First-principles data

* yttrium oxysulfate (Y₂O₂(SO₄)) in C2/c, No. 15: r2SCAN+rVV10 shear modulus of elasticity 56 GPa, Young's modulus 147 GPa
* RbPd₃GeSi in Ima2, No. 46: r2SCAN meta-GGA shear modulus of elasticity 38 GPa, Young's modulus 100 GPa
* SrCu₂ZnSe₃ in Pnma, No. 62: r2SCAN meta-GGA shear modulus of elasticity 15 GPa, Young's modulus 40 GPa
* NaTh₂N₃ in P6₃/mmc, No. 194: r2SCAN meta-GGA shear modulus of elasticity 23 GPa, Young's modulus 64 GPa
* antimony telluride (Sb₂Te₃) in P3̄c1, No. 165: r2SCAN+D4 shear modulus of elasticity 7 GPa, Young's modulus 19 GPa; vs experimental value: Sb2Te3 (R-3m): shear modulus 18 GPa (polycrystal, 300 K, resonant ultrasound), Young's modulus 45 GPa (polycrystal, 300 K, resonant ultrasound)
* Ti5Os2O2 in P4/mmm: r2SCAN meta-GGA shear modulus of elasticity 138 GPa, Young's modulus 345 GPa
* MgPt in P6₃/mmc, No. 194: r2SCAN meta-GGA shear modulus of elasticity 31.5 GPa, Young's modulus 87.4 GPa
* Sr₄Ca₆(O₂)(PO₄)₆ in P3̄, No. 147: r2SCAN meta-GGA shear modulus of elasticity 48 GPa, Young's modulus 123 GPa
* Mn₆VSi₁₁O₃₀ in P1, No. 1: r2SCAN+U shear modulus of elasticity 71 GPa, Young's modulus 181 GPa
* BeB₂O₄ in Cc, No. 9: r2SCAN+U shear modulus of elasticity 175 GPa, Young's modulus 424 GPa
* CaCuF₄ in I4/mcm, No. 140: r2SCAN+U shear modulus of elasticity 38 GPa, Young's modulus 100 GPa
* Pd₄GaAl₄ in P4̄c2, No. 116: r2SCAN meta-GGA shear modulus of elasticity 24 GPa, Young's modulus 68 GPa
* Sc2ZrGe3 in Cmcm: r2SCAN meta-GGA shear modulus of elasticity 67 GPa, Young's modulus 166 GPa
* CuMg(OH)₃ in P2₁2₁2₁, No. 19: r2SCAN+U+rVV10 shear modulus of elasticity 22 GPa, Young's modulus 57 GPa
* CsSb₂O₄(PO₄) in C2/m, No. 12: r2SCAN meta-GGA shear modulus of elasticity 49 GPa, Young's modulus 124 GPa
* YSb₃Si₄As₁₆Te₁₂ in P1, No. 1: r2SCAN meta-GGA shear modulus of elasticity 8 GPa, Young's modulus 21 GPa
* Ca₂Zr₄Ru₃O₂ in I4/mmm, No. 139: r2SCAN meta-GGA shear modulus of elasticity 70 GPa, Young's modulus 181 GPa
* Ba₂PdH₄ in P1, No. 1: r2SCAN+rVV10 shear modulus of elasticity 15 GPa, Young's modulus 39 GPa
* LaCuSb₂ in P4/nmm, No. 129: DFT (PBEsol) shear modulus of elasticity 33 GPa, Young's modulus 85 GPa
* Mg13Al2O16 in C2/m: r2SCAN meta-GGA shear modulus of elasticity 125 GPa, Young's modulus 300 GPa
* BaSrSi₃O₈ in P2₁/c, No. 14: r2SCAN meta-GGA shear modulus of elasticity 36 GPa, Young's modulus 89 GPa
* Cu2ZnGeTeS3 in Cm: r2SCAN+rVV10 shear modulus of elasticity 33 GPa, Young's modulus 87 GPa
* CaTi₄Sn₃O₁₂ in P1̄, No. 2: DFT (PBEsol) shear modulus of elasticity 35 GPa, Young's modulus 86 GPa
* RbAgHfTe₃ in Cmcm, No. 63: r2SCAN+rVV10 shear modulus of elasticity 19 GPa, Young's modulus 48 GPa
* NaSiO(OH)₃ in P6₃, No. 173: r2SCAN+rVV10 shear modulus of elasticity 24 GPa, Young's modulus 62 GPa
* Ag5CuV2O8 in P1: r2SCAN meta-GGA shear modulus of elasticity 16 GPa, Young's modulus 44 GPa
* Ta₄GaC₃ in P6₃/mmc, No. 194: r2SCAN meta-GGA shear modulus of elasticity 158 GPa, Young's modulus 392 GPa
* YAl₃C₃ in P6₃/mmc, No. 194: r2SCAN+rVV10 shear modulus of elasticity 147 GPa, Young's modulus 343 GPa
* Cr2W3O12 in Pbcn: r2SCAN meta-GGA shear modulus of elasticity 36 GPa, Young's modulus 86 GPa
* Cr₃Ir₂Au₂ in P4/mmm, No. 123: r2SCAN meta-GGA shear modulus of elasticity 69 GPa, Young's modulus 184 GPa
* Mg₂₀Sb₁₃ in P1̄, No. 2: r2SCAN+rVV10 shear modulus of elasticity 14 GPa, Young's modulus 37 GPa
* Ni16GaSi31 in R3m: r2SCAN meta-GGA shear modulus of elasticity 48 GPa, Young's modulus 130 GPa